Simulation summary

[r2SCAN+D3(BJ)] CdGe2O6Zn (R3, No. 146): CBM effective mass = 0.22 m_0
[PBE] Ta3VO8 (P2/m), +1% biaxial strain in the (001) plane: atomic volume = 11.8 Å3/atom
[PBE+D3(BJ)] HfSSe (P2/m, No. 10), -1% uniaxial deformation along [001]: minimum optical phonon frequency ω_min at the Γ point (imaginary modes negative) = 59.35 cm^-1
[PBEsol] GeIn3SbSe7 (P3m1, No. 156), using the GeBi3SbSe7 cell parameters (remark: doubtful: the gap is so narrow that the bands may be crossed or inverted): calculated direct band gap = 0.497 eV
[PET-MAD-S 1.6 (machine-learned potential)] sphalerite (SZn), -2% uniaxial deformation along [111]: strain energy = 2.933 meV per atom, applied uniaxial stress (σ > 0 for tension) = -2.372 GPa
[PET-OMat-S (machine-learned potential)] CrCs3F12Ti2 (Amm2, No. 38) (remark: without LO-TO splitting): ω_max(Γ) = 601 cm^-1
[r2SCANh] O2Ti (P6222, No. 180): calculated direct band gap = 4.882 eV [measured: O2Ti (anatase, I41/amd): smallest direct gap = 3.98 eV (experiment quoted from earlier work)]
[MACE-MPA-0 (machine-learned potential)] AlO4P (P21, No. 4), biaxially strained by -1.5% in the (010) plane: strain energy = 1.257 meV per atom, mean in-plane normal stress in the tension-positive convention = -0.831 GPa
[PET-MAD-S 1.6 (machine-learned potential)] BiGeSbTe4 (I-4m2, No. 119): atomic volume = 32.9 Å3/atom
[PBEsol] Ba2HfO6Zr (Fm-3m, No. 225): D_calc = 7.319 g/cm³, mean NN distance = 2.253 angstrom, a-axis lattice constant = 8.345 angstrom, Ba-site bond length averaged over the 8 nearest neighbours = 2.950 angstrom
[MACE-MPA-0 (machine-learned potential)] Cr3N4Nb (P4/mmm, No. 123): ΔHf = -0.53 eV/atom
[HSE03] HfNi2Sn2Ti (Pmn21, No. 31), +4.5% biaxial strain in (100), no Poisson relaxation: calculated direct band gap = 0.242 eV